First-principles data

1. BaPd3P2 in C2/m, No. 12: r2SCANh computed band gap 0.00 eV
2. Bi3FeO6 in Cmc21, No. 36: HSE computed band gap 3.07 eV
3. Li4WO5 in I4, No. 79: r²SCAN computed band gap 3.73 eV; vs experiment: Li4WO5 (P-1): band gap = 4.12 eV (powder, UV-Vis diffuse reflectance)
4. Bi3SbS6 in P21/m, No. 11: HSE computed band gap 1.53 eV